Within DFT (PBEsol), gallium bismuthide in I4/m, #87 is found to have a volume of 25.3 A^3/atom.
Within DFT (PBEsol), Ge2SnSiO8 in Pmmm (-2% uniaxial strain along [001]) is found to have a volume of 9.6 A^3/atom.
Within r2SCAN+D3(BJ), Bi3SbSe2Te4 in Pm, #6 (+2% (010) biaxial strain) is found to have a volume of 33.5 A^3/atom.
Within SevenNet-0 (machine-learned potential), SrLi4Ge3 (strontium lithium germanide) in P4/mmm, #123 (remark: doubtful: it relaxed to a cell whose proportions differ from the given one's by over 8%) is found to have a volume of 20.2 A^3/atom.
Zr2CoGe (zirconium cobalt germanide) in P2_1/m, #11 (-1% (010) biaxial strain) was studied in r2SCAN meta-GGA, where its volume equals 17.6 A^3/atom.
Within PET-OMat-S (machine-learned potential), VAu2 in Cmcm is found to have a volume of 16.7 A^3/atom. Measurements on VAu2 (Cmcm) find a volume of 15.93 Å³/atom (diffraction).
CaAgAs (calcium silver arsenide) in P6_3mc, #186 was studied in WC, where its volume equals 21.4 A^3/atom. Experiment gives CaAgAs (P-62m) a volume of 21.32 Å³/atom (diffraction).
Within DFT (PBEsol), Ruddlesden-Popper Ba2ZrO4 in I4/mmm is found to have a volume of 16.6 A^3/atom. As measured, it has a volume of 17.16 Å³/atom (diffraction).
C12H12As2S2 in P-1 (at 3 GPa) was studied in rVV10, where its volume equals 10.0 A^3/atom.
Within HSE06 hybrid DFT, the Mo-Ni-Ag-Al compound MoNiAg2Al6 in Amm2, #38 (ε_[100] = -2%, uniaxial) is found to have a volume of 14.9 A^3/atom.
the Ni-Co-Sn compound Ni2CoSn in F-43m, #216 was studied in PET-OMat-S (machine-learned potential), where its volume equals 13.0 A^3/atom.
Within r2SCAN+D3(BJ), the Sr-Ag-Au-Bi compound Sr2AgAuBi2 in P-4m2, #115 (ε_[100] = +2%, uniaxial) is found to have a volume of 30.1 A^3/atom.